Computed values

With PBE, we obtain for alpha-calcium pentafluoroaluminate (C2/c) (+1.5% [001]/[010] shear strain) a calculated Eg (direct) of 7.138 eV.
Calculations on lonsdaleite (carbon) ((0001)-plane biaxial strain: -0.8%) with PBE0@PBE yield a calculated Eg (direct) of 7.101 eV. Measurements on unstrained C (diamond, Fd-3m) find a smallest direct gap of 7.2 eV (298 K).
Calculations on the thallium tantalum sulfide TlTaS₃ (Pnma) ([100] axis strained uniaxially by +2.25%) with r2SCAN yield a calculated Eg (direct) of 0.844 eV. In experiments on unstrained TlTaS3 (Pnma), the optical gap is 0.78 eV (at an unstated temperature).
With GW (G0W0@PBE), we obtain for Ga₂AlBN₄ (P3m1) (P = 8 GPa) a calculated Eg (direct) of 4.715 eV.
With PBE, we obtain for NbSbO₅ (Cc) ((001)-plane biaxial strain: -0.8%) a calculated Eg (direct) of 2.161 eV.
Calculations on the indium aluminum oxide In₃AlO₆ (R3) with PBEsol yield a calculated Eg (direct) of 1.826 eV.
With PBEsol, we obtain for WMoS4 (P-3m1) (-3% biaxial strain in the (0001) plane) a calculated Eg (direct) of 1.919 eV. In the lab, unstrained WMoS4 (alloy, P63/mmc) shows a smallest direct gap of 1.92 eV (80 K, reflectance).
With GW (G0W0@PBE), we obtain for SnSiO4 (P21/c) a calculated Eg (direct) of 4.154 eV.
Calculations on bismuth oxyselenide (I4/mmm) with RPBE yield a calculated Eg (direct) of 1.273 eV.
With optB88-vdW, we obtain for LuScSi₂O₇ (C2) ((100)-plane biaxial strain: +2.4%) a calculated Eg (direct) of 4.678 eV.
With LDA, we obtain for ilmenite-type magnesium metastannate a calculated Eg (direct) of 3.078 eV.
With HSE06@PBE, we obtain for Zn2CdGa2GeO8 (Cm) (-1.5% uniaxial strain along [010], other dimensions held) a calculated Eg (direct) of 2.361 eV.
Calculations on NaNS₂ (Imm2) with HSE06@PBE yield a calculated Eg (direct) of 1.815 eV.
Calculations on the beryllium cadmium zinc sulfide BeCdZnS₃ (P3m1) with PBE yield a calculated Eg (direct) of 1.752 eV.
With r²SCAN+rVV10, we obtain for the hafnium zirconium oxide HfZr₂O₆ (C2) ([100] axis strained uniaxially by -2.4%) a calculated Eg (direct) of 4.949 eV.
With HSE06@PBE, we obtain for rutile germanium dioxide (P4₂/mnm) ((001)-plane biaxial strain: +0.5%) a calculated Eg (direct) of 2.919 eV. In the lab, unstrained GeO2 (rutile, P42/mnm) shows a band gap of 4.68 eV.
With GW (G0W0@PBE), we obtain for AlSb (F-43m) (-1% uniaxial strain along [111]) a calculated Eg (direct) of 2.254 eV. Measurements on unstrained AlSb (zincblende, F-43m) find a smallest direct gap of 2.3 eV (295 K, critical point E0, electroreflectance).
With PBE0, we obtain for wurtzite gallium phosphide (+5.4% [0001]/[112̄0] shear strain) a calculated Eg (direct) of 2.790 eV. When GaP (P63mc) is measured, the band gap is 2.19 eV (nanostructure, film, 10 K, photoluminescence excitation).
With revPBE+D3, we obtain for GeSiC2 (P63mc) a calculated Eg (direct) of 3.622 eV.
With PBE, we obtain for the barium calcium tin oxide BaCaSn₂O₆ (P4/mmm) (lattice parameters set to BaCaTi₂O₆ values) a calculated Eg (direct) of 3.311 eV.
Calculations on zirconium diselenide (I4̄2d) with PBEsol yield a calculated Eg (direct) of 1.950 eV. As measured, ZrSe2 (P-3m1) has a smallest direct gap of 1.61 eV.
Calculations on InAlSb2 (P-4m2) with LDA yield a calculated Eg (direct) of 0.558 eV.
Calculations on InAl₃Sb₂As₂ (C2) with PBE+D3 yield a calculated Eg (direct) of 1.198 eV.
With HSE06@PBE, we obtain for hexagonal barium chloride a calculated Eg (direct) of 5.890 eV.
Calculations on Ga3P2Sb (Imm2) with MS2 yield a calculated Eg (direct) of 0.864 eV. When Ga3P2Sb (alloy, F-43m) is measured, the band gap is 1.7 eV (film, spectroscopic ellipsometry).
With PBEsol, we obtain for rorisite (CaFCl) a calculated Eg (direct) of 5.555 eV.
Calculations on 4H-silicon carbide (initialized in the P63mc phase) with HSE06@PBE yield a calculated Eg (direct) of 4.422 eV. As measured, SiC (cubic, F-43m) has a smallest direct gap of 6.0 eV (300 K).
Calculations on InGaS3 (R-3) (+1.5% uniaxial strain along [0001]) with HSE06@PBE yield a calculated Eg (direct) of 1.173 eV. Experimentally, unstrained InGaS3 (P61) has a band gap of 2.73 eV (imaging spectroscopic ellipsometry).
With PBE+D3(BJ), we obtain for WSTe (R3m) a calculated Eg (direct) of 1.416 eV.
Calculations on Mg3CdZn2O6 (P3m1) (at 2.5 GPa) with HSE06@PBE yield a calculated Eg (direct) of 3.334 eV.
With HSE06@PBE, we obtain for AlOCl (Pmmn) (+2% uniaxial strain along [100]) a calculated Eg (direct) of 7.382 eV.
Calculations on rhombohedral barium titanate (R3m) ((0001)-plane biaxial strain: +2%) with GW (G0W0@LDA) yield a calculated Eg (direct) of 4.605 eV. As measured, unstrained BaTiO3 (tetragonal, P4mm) has a smallest direct gap of 3.05 eV (single crystal, 298 K, from k^2 extrapolation, optical absorption edge).